Computed values

Compound, Space group, Functional, Net moment [μB per atom], expt.
Cs2Cd3Te4, "P42/mcm, no. 132", r²SCAN+rVV10, 0.00, -
CaAl2F8, "C222, no. 21", HSE06, 0.00, -
LiFePO4, Cmcm, r²SCAN+U, 0.00, "LiFePO4 (orthorhombic olivine, Pnma): saturation moment per atom = 0.6286 μB (single crystal, in a saturating field, 5 K, pulsed-field magnetization)"
K4Li2Hg2S5, Fmm2, r²SCAN+rVV10, 0.00, -